{"formula": "lanthanum orthoborate", "sg": "No. 160", "xc": "r²SCAN shifted to the HSE06 gap", "refractive index perpendicular to the c axis at 589 nm": 1.91, "refractive index for 589 nm light polarised parallel to the c-axis": 1.82, "experiment": "LaBO3 (Pnma): refractive index 1.882 (at 589 nm, greatest principal value), refractive index 1.877 (powder, at 589 nm, middle principal value, grain immersion in white light)"}
{"formula": "LiUCl5", "sg": "No. 15", "xc": "r²SCAN+U", "average Bader volume per Li atom [Å3]": 3.8, "average Bader volume per U atom [Å3]": 19.1, "average Bader volume per Cl atom [Å3]": 35.8}
{"formula": "Ge(BF4)2", "sg": "C2/m", "xc": "r²SCAN+rVV10", "remark": "elastically unstable", "C46 [GPa]": -17.0}
{"formula": "CaLaRhAu", "sg": "No. 38", "xc": "r²SCAN", "calculated band gap with SOC [eV]": 0.00}